Simulation summary

CHGNet 0.3.0 (machine-learned potential) predicts that Ba2LaTaO6 [C2/m] (-0.5% strain applied along the [100] axis) has a volume of 16.6 Å^3/atom.
r²SCAN predicts that V7Mn [I4/mmm] has a density of states within about 0.2 eV of the Fermi energy of 1.361 states/eV per atom, an elastic modulus C11 of 233.4 GPa, an elastic modulus C12 of 232.6 GPa, an elastic modulus C13 of 154.0 GPa, an elastic modulus C33 of 301.8 GPa and an elastic modulus C44 of -0.73 GPa.
r²SCAN gives Zr5In3 [Cmmm] a volume of 22.3 Å^3/atom.
r²SCAN predicts that NbRh2Co [P4/mmm] has a B0 of 267 GPa.
vdW-DF3-opt1 gives Mg2AsP7 [P1] a calculated smallest direct gap of 0.612 eV.
GGA-PBEsol gives MnFe2Pt2Pd5 [P4mm] (-0.8% biaxial strain in the (001) plane) a volume of 13.9 Å^3/atom.
HSE06 predicts that Mg6Si2NF [Fm-3m] has a volume of 15.5 Å^3/atom.
r²SCAN gives ZrCu2Pb [P6_3/mmc] a volume of 17.7 Å^3/atom.
GGA-PBEsol predicts that Ba2AuCuAs2 [P-6m2] (at 8 GPa) has a volume of 23.1 Å^3/atom.
TASK predicts that SrMg2PbTe4 [P2/m] has a calculated band-gap energy of 1.90 eV.
vdW-DF-C09 predicts that Na2SiMoN4 [I-4] (biaxially strained by +1.5% in the (001) plane) has a directionally averaged hole effective mass (harmonic mean) of 1.564 m_0, an energy relative to the unstrained structure of 2.028 meV/atom and a mean in-plane stress (negative in compression) of 1.595 GPa.
SevenNet-l3i5 (machine-learned potential) gives AgMn2SbTe4 [I-42m] (remark: not the ground state) a G_VRH of 5.94 GPa, an E_Hill of 16.79 GPa, an elastic modulus C11 of 37.62 GPa, an elastic modulus C12 of 26.45 GPa, an elastic modulus C13 of 29.60 GPa and an elastic modulus C33 of 42.02 GPa.
PET-OMat-S (machine-learned potential) gives MnGa2S2Se2 [P1] a B0 of 36 GPa.
PET-MAD-S 1.6 (machine-learned potential) predicts that TlSbF6 [R-3m] (started as R-3m) has a B0 of 20 GPa.
DD-RSH-CAM gives C26H12Te8 [P-1] a calculated band-gap energy of 2.23 eV.
LDA gives Lu2O [P-3m1] (remark: doubtful: it includes the strain energy of another functional's geometry) a formation energy of -1.98 eV per atom.
HSE06 gives MnP-type MoAs [Pnma] a volume of 15.9 Å^3/atom.
optB88-vdW gives CoTi2Se4 [C2/m] a net magnetization of 0.07 μB per atom.
GGA-PBEsol gives FeCo3Au3 [R3m] a net magnetization of 1.13 μB per atom.
GGA-PBEsol predicts that Ce2MnIr2 [C2/m] has a ⟨dNN⟩ (Ce site, 15-fold coordination) of 3.235 Å.
Measurements on TaC (Fm-3m) find a volume of 11.04 Å³/atom (diffraction). r²SCAN predicts that rock-salt TaC has a volume of 11.1 Å^3/atom.
Measurements on C (Fd-3m) find a volume of 5.67 Å³/atom (303 K, diffraction). GGA-PBEsol gives M-carbon (C) a volume of 5.9 Å^3/atom.
mBEEF predicts that ZnZrF6 [R-3] has a calculated smallest direct gap of 6.973 eV.
GFN1-xTB (tight binding) gives Pb4CdTe5 [I4/mmm] (+2% (001) biaxial strain, out-of-plane dimension fixed) an energy relative to the unstrained structure of 17.86 meV/atom and a mean in-plane stress (negative in compression) of 4.444 GPa.
optB88-vdW gives Co2Ge3 [C2/c] a calculated band-gap energy of 0.00 eV.
r2SCAN+rVV10 gives Ca2CrO3I [P4/nmm] (remark: without LO-TO splitting) a highest Γ-point phonon frequency of 729 cm^-1.
HSE06 gives BiIn2FeO6 [R3] (remark: not the ground state) a G_VRH of 58.66 GPa, an E_Hill of 157.7 GPa, an elastic modulus C11 of 279.9 GPa, an elastic modulus C12 of 153.3 GPa, an elastic modulus C13 of 121.1 GPa and an elastic modulus C33 of 202.6 GPa.
GGA-PBEsol gives Sc2Pd2Sn [P4/mbm] a volume of 18.5 Å^3/atom.
r²SCAN predicts that CdRhCl6 [R-3] has a volume of 22.5 Å^3/atom.
In experiments on AuI (P42/ncm), the bulk modulus is 18.1 GPa (295 K, synchrotron powder XRD in a diamond-anvil cell to 3.3 GPa). PBEsol+D3(BJ) gives AuI [Cmcm] (remark: doubtful: it relaxed to a cell whose proportions differ from the given one's by over 8%) a B0 of 25 GPa.
HSE06 predicts that RuRh3Al4 [P4/mmm] has a calculated band-gap energy of 0.00 eV.
HSE06 predicts that Sr2Mn4PbSi3 [Amm2] (with the lattice vectors of Sr2Mn4Si3Ge) has a calculated band-gap energy of 0.00 eV.